Computed values

Compound	Symmetry	Case	Theory	Remark	Mean atomic volume [Å³/atom]	experiment
B1 N1	No. 216	-	AM05	-	5.9	volume 5.91 Å³/atom (diffraction)
delafossite YCuO2	R-3m	-	DFT (r2SCAN)	-	15.3	-
LaAlO₃ (lanthanum aluminum oxide)	No. 148	-	DFT (PBEsol)	-	12.3	LaAlO3 (Pm-3m): volume 11.11 Å³/atom (diffraction)
Ba5Ta4O15	P-3m1	+1.6% uniaxial strain along [1-100]	r²SCAN50	-	14.1	unstrained Ba5Ta4O15 (P-3m1): volume 14.23 Å³/atom (diffraction)
Ge2 S1 Te3	No. 8	-	rVV10	-	32.9	-
Ga2 S2 Te1	No. 9	-	hybrid DFT (HSE06)	-	26.4	-
intermetallic Au₂Ag₃	No. 139	at a pressure of 3 GPa	r²SCAN-L	-	17.5	-
BaMg₂P₂ (barium magnesium phosphide)	No. 164	-	N12	-	23.8	-
As1 Ba1 O6 Os1	No. 149	-	GAM	not the ground state	14.9	-
Be2 Ge1 P4 Ti1	No. 82	-	DFT (PBEsol)	-	17.8	-
Rb₃KTe₂ (rubidium potassium telluride)	No. 115	-	PET-MAD-S 1.6 (machine-learned potential)	-	50.1	-
As1 Cs2 P1 Sr2	No. 99	-	DFT (PBEsol)	-	38.7	-
C5 Nb1 Si4	No. 44	-	DFT (PBEsol)	-	11.0	-
Al4 As1 N1 Sb2	No. 160	-	DFT (PBEsol)	-	22.4	-
1T-HfSe₂	No. 164	uniaxial [112̄0] strain of -1%	r²SCAN+rVV10	-	25.1	-
Au2 Ba1 S2 Se2 Sn1	No. 5	-	DFT (PBEsol)	-	26.7	-